{"formula": "CoP₂", "sg": "Pa3̄", "experiment": "CoP2 (P21/c): band gap = 0.34 eV (powder, temperature dependence of resistivity)", "xc": "DFT-r2SCAN", "calculated bandgap [eV]": 0.00}
{"formula": "NiAs-type CrS", "sg": "P6₃/mmc", "case": "on the lattice of NbS", "xc": "r2SCAN+rVV10", "calculated bandgap [eV]": 0.00}
{"formula": "Ba₂ZrTiO₆", "sg": "P4/mmm", "experiment": "Ba2ZrTiO6 (alloy, Pm-3m): band gap = 3.3 eV (diffuse reflectance)", "xc": "GW (G0W0@r2SCAN)", "calculated bandgap [eV]": 3.41}
{"formula": "Sc₃InN₄", "sg": "Pm3̄m", "xc": "DFT-PBEsol", "calculated bandgap [eV]": 0.36}
{"formula": "CdHg₂ZnTe₄", "sg": "I4̄", "xc": "DFT-HSE06", "calculated bandgap [eV]": 0.80}
{"formula": "ZrTiO4", "sg": "P2/c", "case": "-3% biaxial strain in the (010) plane", "experiment": "unstrained ZrTiO4 (alloy, Pbcn): band gap = 3.65 eV (diffuse reflectance at room temperature)", "xc": "DFT-HSE06", "calculated bandgap [eV]": 4.79}
{"formula": "Ti2Cu2WRu3", "sg": "P4mm", "xc": "DFT-HSE06", "calculated bandgap [eV]": 0.00}
{"formula": "C₃₀H₃₆Br₂N₂O₄", "sg": "P1̄", "xc": "HSE06+D3(BJ)", "calculated bandgap [eV]": 2.62}